tetragonal CdFeO2 [P4/mmm, tetragonal] was studied in LDA, where its Hill-averaged Poisson ratio equals 0.342, its polycrystalline longitudinal sound velocity equals 5.604 km/s, its transverse acoustic velocity v_T in polycrystalline form equals 2.746 km/s and its Debye characteristic temperature from elastic data equals 412.7 K.
Within PBE, vacancy-ordered double perovskite Rb2SeBr6 is found to have a Hill-averaged Poisson ratio of 0.277, a polycrystalline longitudinal sound velocity of 2.061 km/s, a transverse acoustic velocity v_T in polycrystalline form of 1.145 km/s and a Debye characteristic temperature from elastic data of 115.5 K.
Within LDA, cubic rubidium germanium bromide [Pm-3m, cubic] (in the unit cell of RbSnBr3) is found to have a Hill-averaged Poisson ratio of 0.200, a polycrystalline longitudinal sound velocity of 2.626 km/s, a transverse acoustic velocity v_T in polycrystalline form of 1.608 km/s and a Debye characteristic temperature from elastic data of 158.5 K.
cubic strontium zirconate was studied in PBEsol, where its Hill-averaged Poisson ratio equals 0.259, its polycrystalline longitudinal sound velocity equals 7.371 km/s, its transverse acoustic velocity v_T in polycrystalline form equals 4.204 km/s and its Debye characteristic temperature from elastic data equals 576.2 K. Experimentally, SrZrO3 (Pnma) has a Poisson's ratio of 0.25.
aluminum antimonide was studied in PBE+D3(BJ), where its Hill-averaged Poisson ratio equals 0.260, its empirical Vickers hardness estimate equals 4.626 GPa, its polycrystalline longitudinal sound velocity equals 4.731 km/s, its transverse acoustic velocity v_T in polycrystalline form equals 2.696 km/s and its Debye characteristic temperature from elastic data equals 289.4 K. When AlSb (F-43m) is measured, the Poisson's ratio is 0.26 (polycrystal, 298 K), the Knoop hardness is 4 GPa, the longitudinal speed of sound is 4.85 km/s (298 K), the transverse speed of sound is 2.84 km/s and the Debye temperature is 292 K (zincblende, 300 K).
Within LAK, rocksalt gallium nitride is found to have a Hill-averaged Poisson ratio of 0.242, a polycrystalline longitudinal sound velocity of 6.834 km/s, a transverse acoustic velocity v_T in polycrystalline form of 3.989 km/s and a Debye characteristic temperature from elastic data of 619.7 K. As measured, GaN (P63mc) has a Poisson's ratio of 0.183 (298 K), a longitudinal speed of sound of 7.799 km/s (single crystal, average of measured single-crystal elastic constants) and a transverse speed of sound of 4.444 km/s (single crystal, average of measured single-crystal elastic constants). As measured, GaN (wurtzite, P63mc) has a Debye temperature of 600 K.
Within PBE, antifluorite K2ReCl6 [Fm-3m] (remark: not the ground state) is found to have a Hill-averaged Poisson ratio of 0.284, a polycrystalline longitudinal sound velocity of 2.578 km/s, a transverse acoustic velocity v_T in polycrystalline form of 1.417 km/s and a Debye characteristic temperature from elastic data of 154.2 K.
AlIn3N4 [Pm-3m] was studied in r2SCAN, where its Hill-averaged Poisson ratio equals 0.251, its polycrystalline longitudinal sound velocity equals 6.924 km/s, its transverse acoustic velocity v_T in polycrystalline form equals 3.992 km/s and its Debye characteristic temperature from elastic data equals 580.4 K.
LiF [Fm-3m] was studied in SCAN, where its Hill-averaged Poisson ratio equals 0.211, its polycrystalline longitudinal sound velocity equals 7.804 km/s, its transverse acoustic velocity v_T in polycrystalline form equals 4.721 km/s and its Debye characteristic temperature from elastic data equals 782.0 K. Experiment gives it a Poisson's ratio of 0.225, a longitudinal speed of sound of 7.323 km/s (isotropic speed), a transverse speed of sound of 4.29 km/s (298 K) and a Debye temperature of 734 K (from elastic constants, limit T to 0 K).
Within r²SCAN+rVV10, cubic ZrNi3 [Pm-3m, cubic] (in the unit cell of TiNi3) is found to have a Hill-averaged Poisson ratio of 0.340, a polycrystalline longitudinal sound velocity of 6.832 km/s, a transverse acoustic velocity v_T in polycrystalline form of 3.366 km/s and a Debye characteristic temperature from elastic data of 500.8 K.
Within PBE, cubic MgCr2Se4 [Fd-3m, cubic] (at 5 GPa) is found to have a Hill-averaged Poisson ratio of 0.386, a polycrystalline longitudinal sound velocity of 4.802 km/s, a transverse acoustic velocity v_T in polycrystalline form of 2.068 km/s and a Debye characteristic temperature from elastic data of 252.8 K.
Within r2SCAN, rocksalt scandium arsenide is found to have a Hill-averaged Poisson ratio of 0.230, a polycrystalline longitudinal sound velocity of 5.961 km/s, a transverse acoustic velocity v_T in polycrystalline form of 3.530 km/s and a Debye characteristic temperature from elastic data of 424.7 K.
rocksalt thallium bromide was studied in rSCAN, where its Hill-averaged Poisson ratio equals 0.351, its polycrystalline longitudinal sound velocity equals 2.108 km/s, its transverse acoustic velocity v_T in polycrystalline form equals 1.009 km/s and its Debye characteristic temperature from elastic data equals 101.4 K. In the lab, TlBr (CsCl type, Pm-3m) shows a longitudinal speed of sound of 2.139 km/s (single crystal, 300 K, Hill average of single-crystal constants, ultrasonic pulse) and a transverse speed of sound of 1.096 km/s (single crystal, 298 K, Hill average of single-crystal constants, ultrasonic pulse). In the lab, TlBr (Pm-3m) shows a Poisson's ratio of 0.32 and a Debye temperature of 114 K (from elastic constants).
Within PBE, cubic Li4FeF7 [F-43m, cubic] is found to have a Hill-averaged Poisson ratio of 0.361, a polycrystalline longitudinal sound velocity of 5.647 km/s, a transverse acoustic velocity v_T in polycrystalline form of 2.635 km/s and a Debye characteristic temperature from elastic data of 382.2 K.
cubic BaTiO3 [Pm-3m] was studied in PBE, where its Hill-averaged Poisson ratio equals 0.232, its polycrystalline longitudinal sound velocity equals 7.152 km/s, its transverse acoustic velocity v_T in polycrystalline form equals 4.224 km/s and its Debye characteristic temperature from elastic data equals 592.8 K. When BaTiO3 (P4mm) is measured, the Poisson's ratio is 0.34 (ceramic, 298 K, about 99% dense, ultrasonic), the longitudinal speed of sound is 5.47 km/s (thickness mode of piezoelectric plate) and the transverse speed of sound is 3.03 km/s (density 5.5 g/cm3).
Within vdW-DF, cubic ZnTaO3 [Pm-3m, cubic] is found to have a Hill-averaged Poisson ratio of 0.351, a polycrystalline longitudinal sound velocity of 6.043 km/s, a transverse acoustic velocity v_T in polycrystalline form of 2.892 km/s and a Debye characteristic temperature from elastic data of 412.6 K.